DFT results

- Bi1 Sb3 Se6, neutral Se vacancy (site 1 of 6) in a sheet, 20-atom supercell: LDA ionization potential 5.0 eV
- wurtzite CdTe (P63mc), (10-10) surface, 12.1 Å film: PBE ionization potential 5.3 eV [experiment: CdTe (F-43m): ionisation energy = 5.7 eV]
- Al1 In1 N3 Sc1 (#156), (11-20) surface, film thickness 7.8 Å: PBE ionization potential 3.8 eV
- silicon dioxide (#20), (110) surface, film thickness 4.4 Å: PBE ionization potential 8.3 eV [experiment: SiO2 (amorphous): ionisation energy = 9.4 eV]
- zinc telluride (#216), (110) surface, film thickness 6.4 Å: HSE06@PBE ionization potential 5.7 eV [experiment: ionisation energy = 5.76 eV ((110) face)]
- vacancy-ordered double perovskite cesium tin(IV) bromide, (111) surface, film thickness 18.7 Å: PBE+D3 ionization potential 6.2 eV
- S1 Se1 Sn2 (#166), (11-20) surface, film thickness 4.1 Å: r2SCAN ionization potential 5.1 eV
- K2CdZnBi2 (P-6m2), (11-20) surface, 4.8 Å film: PBEsol ionization potential 3.6 eV